With GGA-PBEsol, we obtain for monoclinic Ti8C2N3 [No. 12] (+0.75% biaxial strain in the (001) plane) a volume of 11.7 A^3/atom.
With PET-OMat-S (machine-learned potential), we obtain for orthorhombic AgTi2Zr2 [No. 65] a volume of 19.7 A^3/atom.
Calculations on tetragonal TiWO4 [No. 109] (+0.8% biaxial strain in the (001) plane) with PET-MAD-S 1.6 (machine-learned potential) yield a volume of 11.0 A^3/atom.
With GGA-PBEsol, we obtain for orthorhombic ordered In0.25Al0.75As0.25Sb0.75 [No. 25] a volume of 28.8 A^3/atom.
As measured, Ca2Sb2O7 (Fd-3m) has a volume of 12.27 Å³/atom (diffraction). Calculations on monoclinic Ca2Sb2O7 [No. 4] with GGA-PBEsol yield a volume of 12.8 A^3/atom.
Calculations on tetragonal WZr2Ge2 [No. 127] with HSE yield a volume of 17.6 A^3/atom.
Calculations on triclinic C18H12Br4 [No. 2] (at 8 GPa) with HSE06+D3(BJ) yield a volume of 9.3 A^3/atom.
With GGA-PBEsol, we obtain for Co2Ni2Cu3 [Imm2] (-1.5% uniaxial strain along [001]) a volume of 10.7 A^3/atom.
With r²SCAN, we obtain for Al6MoO12 [R-3] a volume of 9.0 A^3/atom.
With r2SCAN+rVV10, we obtain for monoclinic GaBi2SbTe6 [No. 6] a volume of 32.6 A^3/atom.
With PET-MAD-S 1.6 (machine-learned potential), we obtain for rhombohedral InB4N3P2 [No. 160] a volume of 10.1 A^3/atom.
With PET-OMAD-S (machine-learned potential), we obtain for orthorhombic V5B6 [No. 65] (+2.4% biaxial strain in the (001) plane) a volume of 8.8 A^3/atom.
Calculations on orthorhombic MgCaSr2Cl8 [No. 65] with MACE-MPA-0 (machine-learned potential) yield a volume of 29.9 A^3/atom.
Calculations on orthorhombic ordered ZrNbAl0.5Ga0.5 [No. 74] with MACE-MPA-0 (machine-learned potential) yield a volume of 19.5 A^3/atom.
With PET-OMat-S (machine-learned potential), we obtain for tetragonal Pd6FeMg [No. 123] (-2% biaxial strain in the (001) plane) a volume of 14.9 A^3/atom.
With HSE06+D3, we obtain for monoclinic C6N6O3 [No. 4] (at 2 GPa) a volume of 11.7 A^3/atom.